DFT results

We ran LDA+SOC on UFe2P2 (P4/nmm, No. 129) and found that its electronic density of states near the Fermi level (within about 0.2 eV) is 1.234 states/eV per atom, its largest local magnetic moment (spin contribution) is 0.054 μ_B and its largest magnitude of the atomic orbital moment μL is 0.071 μ_B.

We ran DFT-HSE06 on YZnAl4 (F-43m) and found that its calculated Eg is 0.00 eV.

When LiNiC2O6 (R-3, No. 148) is calculated with DFT-PBEsol, the net spin moment is 0.10 Bohr magnetons per atom.

When C12H18Cd2Cl4N6Te2 (P-1, No. 2) is calculated with r2SCAN+D3(BJ), the cell volume per atom is 12.8 A^3/atom.

We ran DFT-r2SCAN on CoWP2 (P63/mmc) and found that its heat of formation is -0.51 eV/atom.

When MoAgPt (Cmmm, No. 65) is calculated with DFT-r2SCAN, the crystal density is 13.95 g cm⁻³, the average nearest-neighbor distance is 2.755 Å, the a is 3.941 Å, the cell length b is 12.32 Å, the c-axis lattice parameter is 3.910 Å and the average of the 12 shortest interatomic distances from the Ag site is 2.835 Å.

We ran MACE-MPA-0 (machine-learned potential) on Hg2BeTe3 (I4/mmm, No. 139) and found that its G_Hill is 11.15 GPa, its modulus of elasticity (Hill average) is 29.90 GPa, its stiffness matrix element C11 is 58.47 GPa, its stiffness matrix element C12 is 25.91 GPa, its stiffness matrix element C13 is 21.32 GPa and its stiffness matrix element C33 is 37.03 GPa.

We ran DFT-PBEsol on Rb3KCu2Sb2 (Pm, No. 6) (-1.2% uniaxial strain parallel to [100]) (remark: doubtful: the cells may differ in a second way, such as a distortion that only some of them made, so their differences needn't come from the stated change) and found that its average electron effective mass is 0.41 m₀.

We ran DFT-r2SCAN on Sb2S3 (R-3c) and found that its cell volume per atom is 28.1 A^3/atom. Experiment gives Sb2S3 (Pnma) a volume of 24.37 Å³/atom (diffraction).

We ran MACE-MPA-0 (machine-learned potential) on Lu6CN2 (C2/m) and found that its bulk elastic modulus is 88 GPa.

We ran WC on Hf2NbB4 (Immm, No. 71) and found that its electronic density of states near the Fermi level (within about 0.2 eV) is 0.347 states/eV per atom.

We ran r2SCAN+D3(BJ) on C10H6Cl2N2S2 (P-1, No. 2) (at 2 GPa) (remark: without LO-TO splitting) and found that its highest Γ-point phonon frequency is 3245 1/cm.

We ran DFT-HSE06 on Pt4NiCu3 (P4/mmm, No. 123) and found that its electronic density of states near the Fermi level (within about 0.2 eV) is 0.332 states/eV per atom, its degree of spin polarisation around EF is -6.36 % and its largest local magnetic moment (spin contribution) is 1.326 μ_B.

When Ca2Au3Ga (R-3m, No. 166) (keeping the Ca2Pd3Ga lattice) is calculated with DFT-PBEsol, the bulk elastic modulus is 137 GPa.

We ran r2SCAN+rVV10 on TaMo2Se2Te4 (P3m1, No. 156) and found that its heat of formation is -0.50 eV/atom.

When Ba7Bi3O2 (I4/mmm, No. 139) is calculated with DFT-r2SCAN, the electronic density of states near the Fermi level (within about 0.4 eV) is 0.462 states/eV per atom.

We ran DFT-r2SCAN on HfV2C2 (Immm) and found that its heat of formation is -0.79 eV/atom.

When Cr2Ir (C2/m, No. 12) is calculated with PET-OMat-S (machine-learned potential), the cell volume per atom is 12.6 A^3/atom.

When PtCuF4 (Immm, No. 71) (+3% uniaxial strain parallel to [100]) is calculated with DFT-PBEsol, the cell volume per atom is 13.2 A^3/atom.

When ScPt5Sb (P4/mmm) is calculated with MS-PBEl (remark: doubtful: it includes the strain energy of another functional's geometry), the heat of formation is -0.79 eV/atom.

When V4ZnAlC2 (P-6m2) (+2% uniaxial strain along [1-100]) is calculated with DFT (LDA), the electronic density of states near the Fermi level (within about 0.2 eV) is 0.575 states/eV per atom.

When Zr3ZnN2 (P6_3/mmc, No. 194) is calculated with DFT-PBEsol, the electronic density of states near the Fermi level (within about 0.4 eV) is 0.471 states/eV per atom.

When InGeS3 (C2/m, No. 12) is calculated with rev-vdW-DF2 (remark: doubtful), the orientationally averaged effective hole mass (harmonic average) is 0.685 m₀.

We ran HSEsol on Y3Zn2Ga (P-3m1, No. 164) (+2.4% (0001) biaxial strain) and found that its cell volume per atom is 23.1 A^3/atom.